Calculated properties

rigid-ion Morse (force field) run on BaSrTi2O6 [Imm2] (remark: doubtful) finished: average volume per atom = 12 Å3/atom
LDA run on tantalum niobium oxide TaNbO5 [Pm], under an applied pressure of 12 GPa finished: average volume per atom = 11 Å3/atom
PET-OMat-S (machine-learned potential) run on cadmium phosphide CdP4 [P41212] finished: average volume per atom = 21 Å3/atom [experiment: CdP4 (P21/c): volume 20.67 Å³/atom (diffraction)]
PET-MAD-S 1.6+D3(BJ) (machine-learned potential) run on Hf2ZrSiSe8 [Amm2] finished: average volume per atom = 25 Å3/atom